{"formula": "hexagonal magnesium diboride", "xc": "HSE06", "average volume per atom [Å³/atom]": 10, "measured": "volume 9.68 Å³/atom (diffraction)"}
{"formula": "Hg5SSeTe3", "sg": "R3m", "xc": "HISS", "average volume per atom [Å³/atom]": 32}